Simulation summary

BiSbSeTe2 (space group P21/m), sheet, 3 layers | r²SCAN+rVV10 | computed VBM–CBM gap: 0.6 eV
monoclinic ordered Zn3Ga0.5Al1.5O6 (space group Cm, no. 8) | HSE06@PBE | computed VBM–CBM gap: 3.3 eV
tetragonal NiRu (space group P4/mmm, no. 123), (1 1 0) face, 7.3 Å thick film | LDA | computed VBM–CBM gap: 0.0 eV
tetragonal Al2As2GaSb (space group I-4m2, no. 119) | RPBE | computed VBM–CBM gap: 1.1 eV
tetragonal HfTe8W (space group P422, no. 89), (1 1 0) face, 14.0 Å thick film | PBE | computed VBM–CBM gap: 0.0 eV
trigonal O2Sn (space group P3_121, no. 152), (0001) face, 10.4 Å thick film | HSE06@PBE | computed VBM–CBM gap: 3.3 eV [observed: bulk O2Sn (tetragonal, P42/mnm): band gap = 3.54 eV (300 K)]
A7 Sb, (0001) face, 3.7 Å thick film | PBE+SOC | computed VBM–CBM gap: 0.8 eV [observed: bulk Sb (amorphous): band gap = 0.1 eV]
trigonal In3NPSb (space group P3m1, no. 156), (11-20) face, 6.1 Å thick film | r²SCAN | computed VBM–CBM gap: 0.3 eV
monoclinic ordered Sn0.5Ge0.5BrI (space group P2/m, no. 10) | r²SCAN+rVV10 | computed VBM–CBM gap: 1.8 eV
rhombohedral BrPZn2 (space group R3m, no. 160), nanosheet, 1 ML | BLYP+D3 | computed VBM–CBM gap: 0.5 eV
trigonal N3Ti2Zr (space group P-3m1, no. 164), (10-10) face, 5.3 Å thick film | r²SCAN+rVV10 | computed VBM–CBM gap: 0.0 eV
cubic AlAs4B3 (space group P-43m, no. 215) | HSE06 | computed VBM–CBM gap: 1.6 eV
monoclinic GeO3Pb (space group C2/m, no. 12), (0 0 1) face, 20.1 Å thick film | PBEsol | computed VBM–CBM gap: 1.2 eV [observed: GeO3Pb (phase not stated): optical gap = 3.94 eV (powder, nanostructure, flower-like microstructures of nanorods 100-300 nm wide, optical absorption edge)]
LiAuO (space group I4/mmm), (100) surface, 9.2 Å film | HSE06+D3(BJ)-ATM | computed VBM–CBM gap: 0.0 eV
monoclinic ordered Si0.5Ge2.5N4 (space group Pm, no. 6) | HSE06@PBE | computed VBM–CBM gap: 4.0 eV
Na2Au2TeSe (space group Amm2), (010) surface, 9.3 Å film | PBEsol | computed VBM–CBM gap: 2.0 eV
bridgmanite (MgO3Si), (0 0 1) face, 7.1 Å thick film | LDA | computed VBM–CBM gap: 3.5 eV [observed: bulk MgO3Si (enstatite, Pbca): band gap = 8.8 eV (300 K, normal-incidence specular reflectance)]
Sc2GaN3 (space group I4/mmm), (001) surface, 19.7 Å film | r²SCAN | computed VBM–CBM gap: 0.6 eV
orthorhombic In2N3Y (space group Immm, no. 71), (0 1 0) face, 4.8 Å thick film | PBE0@PBE | computed VBM–CBM gap: 2.0 eV
α-LiGaO2 (space group R-3m) | PBE | computed VBM–CBM gap: 4.1 eV [observed: LiGaO2 (orthorhombic, Pna21): band gap = 5.6 eV]
tetragonal BNbO4 (space group I4_1/amd, no. 141), (1 1 0) face, 8.9 Å thick film | PW91 | computed VBM–CBM gap: 2.6 eV
4H-S2Sn, nanosheet, 5 ML | r²SCAN+rVV10 | computed VBM–CBM gap: 1.5 eV [observed: bulk S2Sn (4-layer polytype, P63mc): band gap = 2.22 eV (optical absorption)]
tetragonal Bi2CaMn (space group P4/nmm, no. 129), (1 0 0) face, 9.1 Å thick film | PBE (remark: not the ground state) | computed VBM–CBM gap: 0.0 eV [observed: bulk Bi2CaMn (P4/nmm): band gap = 0 eV (a metal, no gap)]
3R-MoSSe (space group R3m, no. 160), nanosheet, 2 ML | r²SCAN | computed VBM–CBM gap: 0.9 eV [observed: MoSSe (P3m1): optical gap = 1.78 eV (film, 1 layer, 0 K, photoluminescence of the neutral exciton)]
orthorhombic ordered MgCdSn0.5Si0.5O4 (space group Imm2, no. 44) | PBE | computed VBM–CBM gap: 1.4 eV
hexagonal ordered In0.5Ga0.5S (space group P6_3mc, no. 186), nanosheet, 2 ML | HSE06+D3(BJ) | computed VBM–CBM gap: 2.4 eV
HgTe, (110) film, about 7 Å thick, with S for the outermost Te | HSE06@PBE | computed VBM–CBM gap: 0.8 eV
Ga4TeSeS2 (space group Cm), sheet, 2 layers | HSE06@PBE | computed VBM–CBM gap: 1.8 eV
Cu3VSe2S2 (space group Cmm2) | LDA | computed VBM–CBM gap: 0.8 eV
B4 OZn | PBEsol | computed VBM–CBM gap: 0.9 eV [observed: band gap = 3.3 eV (298 K)]
GaAlN2, (110) film, about 8 Å thick ({100} on the underlying cubic axes), with B for the outermost Al | r²SCAN | computed VBM–CBM gap: 0.0 eV
tetradymite-type Sb2SeTe2 (space group R-3m) | PBEsol+D3 | computed VBM–CBM gap: 0.0 eV [observed: band gap = 0.34 eV (296 K, optical transmission)]